Formula  Symmetry  System  experiment  Method  Remark  Result
orthorhombic SiS2  Ibam  uniaxial strain ε = +1.2% along [100]  -  PBE+D3(BJ)  -  longest S bond length in the first coordination shell 2.142 Å; average transverse strain -0.473 %
ferroelectric NaNO2  -  ε_biax = -0.5% in the (010) plane  unstrained NaNO2 (Imm2): volume = 13.92 Å³/atom (diffraction)  MACE-MPA-0 (machine-learned potential)  -  V/N 13.9 Å³ per atom
zinc blende AlAs  -  -  highest zone-centre phonon = 363 cm⁻¹ (zinc blende, Raman)  DFT (PBE)  without LO-TO splitting  top zone-centre optical mode 346 cm-1
fluorite-type In2Au  -  uniaxial strain ε = -1% along [001]  unstrained In2Au (Fm-3m): volume = 22.91 Å³/atom (diffraction)  DFT (PBE)  -  V/N 24.7 Å³ per atom
rhombohedral GaAl2ScN4  R-3m  -  -  DFT (PBEsol)  -  V/N 9.3 Å³ per atom
tetragonal HfSiO4  I4_1/amd  -  volume = 10.73 Å³/atom (diffraction)  PET-OMAD-S (machine-learned potential)  -  V/N 10.7 Å³ per atom
tetragonal PtRhIr2  P4mm  -  -  PET-MAD-S 1.6 (machine-learned potential)  -  C44 158.1 GPa; ν (Hill average) 0.264; longitudinal acoustic velocity (polycrystalline average) 4.791 km/s; shear sound speed (polycrystalline) 2.714 km/s; elastic Debye temperature θD 369.4 K
cubic GaAs  -  uniaxial strain ε = -1.5% along [110]  -  Tersoff (force field)  -  strain energy 1.634 meV atom⁻¹; uniaxial stress (+ tensile, − compressive) -1.554 GPa
Ba2ZnN2  I4/mmm  -  -  DFT (PBEsol)  doubtful  average electron effective mass 0.93 m0
CsCl-type LiAg  Pm-3m  -  -  r2SCAN meta-GGA  -  λe-ph 0.410; mean free path of electrons at 300 K 14.47 nm
tetragonal Ga3Sb2As  I-4m2  -  -  DFT (PBE)  -  V/N 27.9 Å³ per atom
AgAl  P-3m1  -  -  PET-OMAD-S (machine-learned potential)  -  bulk modulus K 99 GPa
cristobalite-like GeSe2  I-42d  -  a = 5.731, c = 9.691 Å (powder X-ray diffraction); GeSe2 (layered, α-GeS2 type, P21/c): density = 4.39 g/cm³  DFT (PBEsol)  -  lattice parameter a 5.792 Å; cell length c 9.607 Å; crystal density 4.751 g/cc; mean NN distance 2.377 Å
trigonal ZrHf2CN2  P3m1  -  -  PET-OMat-S (machine-learned potential)  -  shear modulus (VRH average) 151.5 GPa; Young's modulus E in the Hill approximation 372.8 GPa; C11 431.4 GPa; C12 126.7 GPa; C13 140.0 GPa; C33 398.9 GPa
fluorite-type HgF2  -  -  a = 5.54 Å (fluorite type)  DFT (PBEsol)  -  lattice parameter a 5.548 Å; crystal density 9.279 g/cc; mean NN distance 2.402 Å
CaCN2  R-3m  at 6 GPa  -  HSE06@PBE  -  calculated band gap 5.07 eV
geikielite (MgTiO3)  R-3  -  bulk modulus = 161 GPa (single crystal, high-pressure single-crystal X-ray diffraction)  DFT (PBEsol)  -  bulk modulus K 175 GPa
tetragonal GaIn2PAs2  I-4m2  -  -  DFT (PBEsol)  -  lowest zone-centre optic mode frequency (negative when imaginary) 55.23 cm-1
rhombohedral KNbO3  R3m  at 4 GPa  -  optB88-vdW  doubtful  directional harmonic mean hole mass ⟨1/mh*⟩⁻¹ 1.514 m0
CsCl-type CaPd  Pm-3m  -  -  DFT (PBEsol)  doubtful  λe-ph 0.133
tetragonal PbCaLi2O4  I-42m  at the lattice parameters of Li2CaGeO4  -  LAK  -  calculated band gap 2.27 eV
zinc blende BeSe  -  -  -  r2SCAN meta-GGA  -  V/N 17.2 Å³ per atom
body-centered cubic Ta  -  ε_biax = +3% in the (001) plane  -  optB88-vdW  -  (ρλ)_ab 4.564 10⁻¹⁶ Ω m²; ρ × λ parallel to the c axis 3.846 10⁻¹⁶ Ω m²; average in-plane normal stress (+ tensile, − compressive) 5.110 GPa
cubic BaF2  -  -  band gap = 10.6 eV  GLLB-SC  -  calculated band gap 12.67 eV
zinc blende InP  -  uniaxial strain ε = -1.5% along [001]  unstrained InP (F-43m): hole mass = 0.4 m_e (averaged)  revPBE  -  directional harmonic mean hole mass ⟨1/mh*⟩⁻¹ 0.082 m0; strain energy 1.016 meV atom⁻¹; uniaxial stress (+ tensile, − compressive) -0.783 GPa
tetragonal B2NP  I-42d  -  -  DFT (PBEsol)  -  shear sound speed (polycrystalline) 8.314 km/s; elastic Debye temperature θD 1332 K
SnSiC2  P-4m2  -  -  DFT (PBEsol)  -  V/N 12.9 Å³ per atom
wurtzite ZnO  -  ε_biax = -0.75% in the (0001) plane  unstrained ZnO (hexagonal, P63mc): electron mass = 0.27 m_e (300 K)  DFT (PBEsol)  -  average electron effective mass 0.14 m0
hexagonal ordered Ta0.5Nb0.5C  P-6m2  -  -  PET-OMat-S (machine-learned potential)  -  bulk modulus K 228 GPa
tetragonal BiMgK  P4/nmm  -  -  revTPSS  -  V/N 34.1 Å³ per atom
hexagonal Li3P  -  ε_biax = +1% in the (11-20) plane  -  GW (G0W0 from PBE)  -  calculated band gap 1.45 eV
Li2O  Fm-3m  -  -  HSE06@PBE  -  calculated minimum direct band gap 7.097 eV